## CdMgTe2 (space group P3m1)
DFT (PBE) results
formation energy per atom: -0.66 eV per atom

## NiCuIn (11-20) (space group P3m1, #156), 6.3 Å thick film
DFT (PBE) results
avg. NN distance rNN: 2.585 Å
separation of the film's two opposite outermost atomic planes: 4.774 Å
minimum nearest-neighbour distance: 2.526 Å

## Sc2GaN3 (space group P-3m1, #164), cadmium-for-gallium substitution (Cd_Ga), 1 of 4 replaced
DFT (r2SCAN) results
remark: doubtful: it includes the strain energy of another functional's geometry
substitutional energy: 2.96 eV

## SiP, sheet
HSE06@PBE results
ionisation energy: 6.20 eV

## NbV2Si6 (space group C222, #21)
AM05 results
DOS within ~0.2 eV of EF: 0.489 states/eV per atom

## ordered Ge2.5Si0.5N4 (space group I-4, #82), neutral germanium vacancy (V_Ge) (site 1 of 2), relative to the pure elements, supercell of 28 atoms
PET-OMat-S (machine-learned potential) results
energy of formation: 7.78 eV

## ZnCl2 (space group Pna21), (100) surface, 9.6 Å film
PBE0@PBE results
conduction band minimum below the vacuum level: 3.06 eV

## zinc blende magnesium selenide (110) (space group F-43m, #216), 4.2 Å thick film
rSCAN results
conduction band minimum below the vacuum level: 3.14 eV

## lithium thiogallate (110) (space group I-42d, #122), 10.0 Å thick film
HSE06@PBE results
calculated E_gap: 3.82 eV
lab value: bulk LiGaS2 (orthorhombic Pna21): band gap 4.15 eV (single crystal, optical absorption)

## Cd2HgSSe2 (100) (space group Imm2, #44), 4.3 Å thick film
PBE+D3(BJ) results
calculated E_gap: 1.51 eV

## GaAlAsSb (space group P3m1), (11-20) surface, 6.3 Å film
PBE+D3(BJ) results
γ_surf: 0.70 J/m²

## ordered Mg0.5Cd0.5Cl2 (space group C2/m, #12)
PBE+D3 results
remark: doubtful: it includes the strain energy of another functional's geometry
formation energy per atom: -1.55 eV per atom